Simulation summary

Within r2SCAN meta-GGA, the (110) surface of zinc-blende GaAs [F-43m] (6.1 Å film) is found to have an electron affinity of 4.68 eV. Experiment gives the (110) surface of GaAs (F-43m) an electron affinity of 4.05 eV (single crystal, (110) face, cleaved surface).
Within DFT-LDA, CaHgGeSb2 [P-6m2] is found to have a density of states within about 0.4 eV of the Fermi level of 0.503 states/eV per atom.
Within DFT (PBE), a Sn-on-Ta substitution (5-fold site) in Nb1 O5 Ta1 [Pmm2, orthorhombic] (1 in every 4 substituted) is found to have a lattice constant a of 3.867 Å, a lattice constant b of 7.469 Å, a lattice constant c of 6.227 Å, a mean distance from the doped site to its 5 nearest neighbours of 2.050 Å and a change in volume per atom of 1.200 %.
Within DFT (PBEsol), the (001) surface plane of B27 titanium monosilicide (d_slab = 9.9 Å) is found to have a surface energy of 2.71 J/m2.
Within DFT (PBEsol), As1 Co4 Sb3 Ti4 [P-43m, cubic] is found to have a volume of 15.9 Å³/atom.
Within WC, a nanosheet of CdI2-type platinum dioxide (3-layer) is found to have an electron affinity of 5.78 eV.
Ge1 O4 Sn2 Zn1 [Pm, monoclinic] was studied in vdW-DF-cx, where its calculated band gap equals 0.36 eV.
Within vdW-DF-C09, a nanosheet of Hf1 S2 Se2 Sn1 (remark: doubtful) is found to have a work function of 6.16 eV.
Within DFT (PBE), nadorite (PbSbO2Cl) is found to have a lattice constant a of 5.690 Å, a lattice constant b of 12.56 Å and a lattice constant c of 5.516 Å. Experimentally, PbSbO2Cl (Cmcm) has a = 5.603, b = 12.245, c = 5.448 Å (diffraction, on the paper's own axes).
The (11-20) surface plane of Se4 Te1 Zn5 [R3m, rhombohedral] (d_slab = 8.0 Å) was studied in SCAN, where its ionization energy equals 5.71 eV.
A neutral N interstitial in cesium monosilicide [Cmcm, orthorhombic] (supercell of 36 atoms) was studied in optB88-vdW (remark: doubtful), where its density of states within about 0.4 eV of the Fermi level equals 0.486 states/eV per atom.
The (010) surface of SrCaSi [Pnma] (9.8 Å film) was studied in DFT (PBEsol), where its electron affinity equals 2.56 eV.
The (010) surface plane of Ni1 Pd1 Si2 [Pmn21, orthorhombic] (d_slab = 10.7 Å) was studied in r2SCAN meta-GGA, where its surface energy equals 1.78 J/m2.
Ge2 N4 Si1 [P21/m, monoclinic] was studied in DFT (PBEsol), where its shortest distance between two atoms equals 1.730 Å.
Cd6 S3 Se1 Te2 [Cm, monoclinic] was studied in vdW-DF, where its calculated band gap equals 0.44 eV.
beryllium chloride [P-3m1, trigonal] was studied in MACE-MPA-0+D3(BJ) (machine-learned potential), where its volume equals 18.3 Å³/atom. When BeCl2 (Ibam) is measured, the volume is 22.58 Å³/atom (diffraction).